Computed values

Formula; Space group; Case; Method; Remark; Volume per atom [Å^3/atom]; expt.
orthorhombic BiAu4In2Sb; Amm2; +0.8% uniaxial strain along [010]; PET-OMAD-S (machine-learned potential); -; 21.7; -
orthorhombic CuNiLa2Si4; Amm2; -1.2% biaxial strain in the (001) plane; r²SCAN; -; 18.1; -
cyclohexasulfur (elemental sulfur); -; -; HSE06+D3; -; 26.0; volume 24.10 Å³/atom (diffraction)
rhombohedral RuTiO3; R3c; -; MACE-MPA-0 (machine-learned potential); -; 10.4; -
monoclinic Zr2HfBa3Sb6; C2/m; -; HSE; -; 32.2; -
TiFe2Al; P4/mmm; -2.25% biaxial strain in the (100) plane; PET-OMat-S (machine-learned potential); -; 12.1; -
hexagonal Cu6GdLaCa; P-6m2; -; r²SCAN; -; 19.5; -
orthorhombic AlInNSb; Pmc21; -; r²SCAN; -; 20.4; -
Hf2Pt2S3Se5; P3m1; -2% uniaxial strain along [1-100]; rev-vdW-DF2; -; 22.1; -
orthorhombic PtPd3CoCu5; Pmm2; -; MACE-MPA-0 (machine-learned potential); -; 13.4; -
monoclinic Mo2WS3Se3; Cm; -; GFN1-xTB (tight binding); doubtful: it relaxed to a cell whose proportions differ from the given one's by over 8%; 18.4; -
rhombohedral NaBrF2; R-3m; -1.2% biaxial strain in the (0001) plane; WC; -; 18.5; -
tetragonal Al5Ni2Zr; I4/mmm; -; MACE-MPA-0 (machine-learned potential); -; 14.7; -
trigonal In3CuAg4; P3m1; +1.6% biaxial strain in the (11-20) plane; r²SCAN; -; 19.3; -
cubic TiSnBa2O6; Fm-3m; -1.5% uniaxial strain along [110]; r²SCAN; -; 13.3; -
cubic Cu3BeS4; P-43m; -; N12; -; 16.1; -